r2SCAN+rVV10 gives GaHgTe₂Cl (Cm) a volume of 32.5 Å³/atom.
HSE06 predicts that ZrOS (Pnma) has a computed least direct gap of 2.75 eV.
r2SCAN gives PbCo₄MnY₁₂ (Immm) a formation energy of -0.18 eV/atom.
r2SCAN gives VTiSb (Pnma) a volume of 17.9 Å³/atom.
PBEsol predicts that MnPd4Ag (P4/mmm) has a bulk modulus of 172 GPa.
r2SCAN gives Al₄Co (Cmmm) a bulk modulus of 119 GPa.
r2SCAN predicts that the (011̄2) Cr₄Cd₂TeS₇ surface (R3m) has a surface energy of 0.71 J/m2.
r2SCAN+rVV10 predicts that Ir₂Pd₂S₅ (P1) (remark: the magnetic order is undecided) has a magnetic moment of 0.00 μB/atom.
r2SCAN+rVV10 gives B₂O₃ (Cmcm) a shear modulus of 47.3 GPa and a Young's modulus of 113 GPa. Measurements on B2O3 (amorphous) find a Young's modulus of 17.4 GPa (293 K). Measurements on B2O3 (amorphous, glass) find a shear modulus of 6.55 GPa (298 K).
r2SCAN gives zincblende CoO a magnetic moment of 0.00 μB/atom.
r2SCAN gives the (102) Cr₅B₃ surface (I4/mcm) (treated as non-magnetic) a surface energy of 3.50 J/m2.
HSE06 predicts that InFeO₃ (R3m) has a largest atomic moment of 3.87 μB, a magnetisation of 0.00 T and a lead of parallel spins over the best other order of -189 meV per magnetic atom.
r2SCAN gives MoNbTi₂ZrN₅ (R3m) a shear modulus of 171 GPa and a Young's modulus of 429 GPa.
PBEsol predicts that Co₂ScLaC₂ (P2₁) has a shear modulus of 35 GPa and a Young's modulus of 98 GPa.
r2SCAN+U predicts that CrSrO₃ (C222₁) has a volume of 11.8 Å³/atom.
r2SCAN+rVV10 gives YRu3P4 (P21/m) (no spin) a volume of 15.3 Å³/atom.
r2SCAN+rVV10 gives TcMoBr₇ (C2/m) a density of 4.88 g/cm³, an energy above competing phases of 5 meV/atom and a cohesive energy of 3.21 eV/atom.
r2SCAN+U+rVV10 predicts that Bi2VO4 (I4/mmm) has a volume of 14.6 Å³/atom.
r2SCAN predicts that Fe₂MnO₄ (R3̄) has a computed band gap of 1.76 eV. Measurements on Fe2MnO4 (Fd-3m) find an optical gap of 1.5 eV (nanostructure, 6 nm, diffuse reflectance).
r2SCAN predicts that the (021) AlFe₇ surface (C2/m) has a surface energy of 2.56 J/m2.
r2SCAN+rVV10 predicts that the (10-19) surface of MoP2S2 (P63/mmc) (remark: may be polar) has a surface energy of 1.18 J/m2.
r2SCAN+U gives V2O3 (P-1) a shear modulus of 75 GPa and a Young's modulus of 199 GPa. In the lab, V2O3 (α-Al2O3 type (trigonal), R-3c) shows a shear modulus of 80.18 GPa (single crystal, 273 K, Hill average, ultrasonic pulse).
r2SCAN+U+rVV10 gives MnRuO3(SO4) (P-1) a largest atomic moment of 4.05 μB, a magnetisation of 0.00 T and a lead of parallel spins over the best other order of -1 meV per magnetic atom.
r2SCAN+rVV10 gives MnHoPS (P6₃mc) (remark: 4f moments left out) a largest atomic moment of 3.95 μB, a magnetisation of 0.00 T and a lead of parallel spins over the best other order of -176 meV per magnetic atom.
r2SCAN predicts that OsYO₄ (P2₁/c) has a magnetic moment of 0.00 μB/atom.
HSE06 predicts that Al₂BeTeSe₃ (P1) has a computed band gap of 2.68 eV.
r2SCAN+U predicts that CuBeO2 (P41212) has a largest atomic moment of 0.68 μB, a magnetisation of 0.33 T and a lead of parallel spins over the best other order of 2 meV per magnetic atom.
r2SCAN gives Ni₂LuO₄ (Fd3̄m) a largest atomic moment of 1.33 μB, a magnetisation of 0.45 T, a size of the spin polarisation at Fermi level of 100 % and a lead of parallel spins over the best other order of 16 meV per magnetic atom.
r2SCAN gives Zn₂FeHf (R3m) a density of 10.01 g/cm³, an energy above competing phases of 106 meV/atom, a cohesive energy of 3.62 eV/atom and a states at Fermi level of 0.44 per eV per atom.
r2SCAN gives Fe₆Mn₃Ni₁₄Si₇O₄₀ (Cm) a shear modulus of 86 GPa and a Young's modulus of 227 GPa.
r2SCAN+rVV10 predicts that B₂₄C₃O₂ (Cm) has a shear modulus of 212 GPa and a Young's modulus of 492 GPa.
HSE06 predicts that BeCd₃Te₄ (I4̄2m) has a volume of 31.6 Å³/atom.